Hg3Ni4Si in No. 123, under an applied pressure of 9 GPa | DFT (PBEsol) | theoretical electronic band gap 0.0 eV
HfHgO3 in No. 148, under an applied pressure of 6 GPa | HSE06@PBE | theoretical electronic band gap 3.2 eV
C26H16S2 in P21/c | SevenNet-0+D3(BJ) (machine-learned potential) | mean atomic volume 10 Å³ per atom [expt.: volume 10.86 Å³/atom (293 K, diffraction)]
BeCaO2 in No. 122, (001)-plane biaxial strain: +0.5% | DFT (PBEsol) | mean atomic volume 10 Å³ per atom
Hg3MgSTe3 in No. 160 | DFT (PBEsol) | C44 10.38 GPa | isotropic Poisson ratio (VRH) 0.368 | longitudinal acoustic velocity (polycrystalline average) 2.949 km s⁻¹ | speed of sound (shear waves, polycrystal) 1.347 km s⁻¹ | Θ_D (elastic) 142.4 K
NO3Zr6 in No. 148 | SevenNet-l3i5 (machine-learned potential) | shear modulus (VRH average) 63.91 GPa | E_VRH 173.9 GPa | highest Gamma-point phonon wavenumber of the calculated cell 509.8 cm^-1 | energy relative to the ordered R3 structure 11.76 meV/atom | isotropic Poisson ratio (VRH) 0.361 | longitudinal acoustic velocity (polycrystalline average) 6.479 km s⁻¹
GaPd2SbTi2 in No. 25 | PET-OMat-S (machine-learned potential) | mean atomic volume 19 Å³ per atom
NPbScTi in No. 164 | DFT (PBEsol) | C33 220.4 GPa | C44 63.69 GPa | isotropic Poisson ratio (VRH) 0.245 | longitudinal acoustic velocity (polycrystalline average) 5.195 km s⁻¹ | speed of sound (shear waves, polycrystal) 3.017 km s⁻¹ | Θ_D (elastic) 396.3 K
RuPt4NiSi4 in Amm2 | PET-OMat-S (machine-learned potential) | lowest zone-center optical phonon frequency (negative if imaginary) 69.67 cm^-1
Br3H3Ti2 in No. 38 | HSE06+D3(BJ) (remark: doubtful: it includes the strain energy of another functional's geometry) | formation energy per atom -0.7 eV/atom
Rb2Si2Se5 in C2/c, -1.2% biaxial strain in the (001) plane | GW (G₀W₀@PBEsol) | theoretical min. direct gap 3.847 eV
RuTi2O6 in P312, +0.75% biaxial strain in the (0001) plane | hybrid DFT (HSE06) | maximum spin magnetic moment on a single atom 1.453 μB
CN4Nb5 in No. 166, under an applied pressure of 1.5 GPa | DFT (r2SCAN) | cell length a 3.128 Å | lattice parameter c 38.30 Å | density ρ 8.174 g cm⁻³ | average nearest-neighbour interatomic distance 2.192 Å | shortest N–X distance (X in the first shell) 2.188 Å | longest N–neighbour distance in the first coordination sphere 2.282 Å
Sr2ZrHfO6 in P21/c | DFT (PBEsol) | formation energy per atom -3.4 eV/atom
Cl2O2Sr2Zn in No. 12 | r2SCAN+rVV10 | average of the 3 shortest interatomic distances from the Sr site 2.419 Å
GeSc4Se2Sn in No. 10 | AM05 | D(E) averaged from about 0.2 eV below to about 0.2 eV above E_F 0.304 states/eV per atom
ZnAl3AsSe4 in P1 | hybrid DFT (HSE06) | formation energy per atom -0.9 eV/atom
Ge2Mn2Yb in No. 139, (001)-plane biaxial strain: +0.8% | DFT (r2SCAN) (remark: not the ground state) | cell length a 4.185 Å | lattice parameter c 10.81 Å | density ρ 7.513 g cm⁻³ | average nearest-neighbour interatomic distance 2.668 Å | shortest Yb–X distance (X in the first shell) 3.216 Å | longest Yb–neighbour distance in the first coordination sphere 3.418 Å [expt.: unstrained Ge2Mn2Yb (CeAl2Ga2 type, I4/mmm): a = 4.067, c = 10.871 Å]
Ge4Pt2Ta3Zr in No. 8, +0.5% uniaxial deformation along [001] | DFT (r2SCAN) | D(E) averaged from about 0.2 eV below to about 0.2 eV above E_F 0.344 states/eV per atom | E_strain 0.133 meV/atom | tension-positive uniaxial stress 0.635 GPa
BaCaMnO4 in No. 107, +0.5% uniaxial deformation along [001] | DFT (PBEsol) | magnetic moment per atom 0.0 μB/atom
LaRbS2 in No. 194 | r2SCANh | theoretical min. direct gap 3.793 eV
C3GeNb4 in No. 194 | PET-OMAD-S (machine-learned potential) | lowest zone-center optical phonon frequency (negative if imaginary) 57.38 cm^-1
F6MgRh in No. 147 | DFT (PBEsol) (remark: doubtful) | formation energy per atom -2.1 eV/atom
Ca2O3V in No. 71 | PET-OMat-S (machine-learned potential) | bulk elastic modulus 115 GPa